At the vdW-DF-cx level, CdHgZn2Se4 [P-42m] shows a directionally averaged hole effective mass (harmonic mean) of 0.112 mₑ. According to MACE-MPA-0 (machine-learned potential), AuLiZn6Pt4 [I4/mmm, #139] has a modulus of rigidity (Hill average) of 48.44 GPa, a polycrystalline Young's modulus (Hill) of 128.1 GPa, a C11 of 183.0 GPa, a C12 of 87.10 GPa, a C13 of 101.0 GPa and a C33 of 141.2 GPa. At the MACE-MPA-0 (machine-learned potential) level, Ta2CaO6 [P4/mmm, #123] (remark: without LO-TO splitting) shows a highest optical phonon frequency at Γ of 928 cm⁻¹. According to PBEsol, AgTeF6 [Fm-3m] has a Voigt-Reuss-Hill Poisson ratio ν_VRH of 0.383. According to HSE06, ZnLaSi [P-6m2, #187] ((0001)-plane biaxial strain: +3%, cell clamped out of plane) has a minimum optical phonon frequency ω_min at the Γ point (imaginary modes negative) of 106.1 cm⁻¹. At the SOGGA level, YLaRbKTe4 [P2/m, #10] (remark: without LO-TO splitting) shows a highest optical phonon frequency at Γ of 165 cm⁻¹. At the PBEsol level, Sc2NO [R-3m, #166] shows an incompressibility of 200 GPa. At the HSE06 level, InNaLi2Cl6 [R3, #146] (-1.6% equibiaxial strain in (10-10)) shows a theoretical direct band gap of 5.165 eV, a strain energy per atom of 1.633 meV per atom and a mean biaxial stress (tension positive) of -0.744 GPa. At the r2SCAN level, Lu2Se3 [P21/m, #11] shows a minimum distance from Lu to any other atom of 2.670 Å. According to HSE06, RbTlPdF3Br [Pm] (+2% biaxial strain in the (001) plane) has a theoretical direct band gap of 3.026 eV. According to PBEsol+SOC, NiIrNa2 [R3m, #160] has a net magnetization of 0.25 μ_B/atom. According to PBEsol, Sr2Sb2O7 [Imma, #74] (-0.8% equibiaxial strain in (001)) (remark: without LO-TO splitting) has a highest optical phonon frequency at Γ of 760 cm⁻¹. According to optB86b-vdW, Heusler MnRh2Sn [Fm-3m] (remark: doubtful: it includes the strain energy of another functional's geometry) has an enthalpy of formation of -0.40 eV/atom. At the PBEsol level, WSiGe [P3212] (on the lattice of TaSiGe) shows a minimum optical phonon frequency ω_min at the Γ point (imaginary modes negative) of 106.1 cm⁻¹. According to r2SCAN, Be2SSe [I-42d] (at 16 GPa) has a cell length a of 4.787 Å, a unit-cell edge length c of 9.570 Å, a mass per unit volume of 3.909 g/cm^3, a mean NN distance of 2.048 Å, a distance from beryllium to the closest atom in its first coordination shell of 2.022 Å and a longest Be–neighbour distance in the first coordination sphere of 2.125 Å. At the PET-OMat-S (machine-learned potential) level, InNiCa2 [P4/mmm, #123] shows an atomic volume of 24.4 Å³ per atom. According to PET-OMat-S (machine-learned potential), Mo2NbTaP4 [Amm2, #38] (remark: without LO-TO splitting) has a highest optical phonon frequency at Γ of 417 cm⁻¹. At the GFN1-xTB (tight binding) level, Ga2CdO4 [P-42m, #111] (-1.2% equibiaxial strain in (001)) shows a strain energy per atom of 1.340 meV per atom and a mean biaxial stress (tension positive) of -1.204 GPa. At the rMS-RPBEl level, Au2Ta [P6/mmm, #191] shows a DOS near E_F (about ±0.2 eV) of 0.306 states/eV per atom and an average Fermi velocity of 6.678 10⁵ m/s. At the PBE0 level, Li2Ba2SbBi [P-6m2, #187] shows an atomic volume of 32.4 Å³ per atom. Measurements on CoB (Pnma) find a volume of 7.86 Å³/atom (diffraction). At the PET-OMAD-S (machine-learned potential) level, CoB [Cmcm, #63] shows an atomic volume of 7.6 Å³ per atom. At the HSE06 level, Zn5S3SeTe [R3m, #160] shows an atomic volume of 22.3 Å³ per atom. According to evGW0@r2SCAN, H2AlCl5 [P1] has a theoretical direct band gap of 9.248 eV. At the PET-OMAD-S (machine-learned potential) level, ZnRh2Ti [Fm-3m, #225] shows an enthalpy of formation of -0.77 eV/atom.